| formula | space group | system | functional | magnetic moment [μB per atom] | measured |
|---|---|---|---|---|---|
| CoAg | R-3m | +0.8% biaxial strain in the (0001) plane | DFT-PBEsol | 0.85 | - |
| MnNiSi | P6_3/mmc | at 6 GPa | DFT-PBEsol | 0.74 | MnNiSi (Pnma) at ambient pressure: net moment = 0.873 μB/atom |
| Ta6VFe | Cmmm | - | optPBE-vdW | 0.01 | - |
| Co3AgCu2 | P3m1 | - | DFT-r2SCAN | 0.91 | - |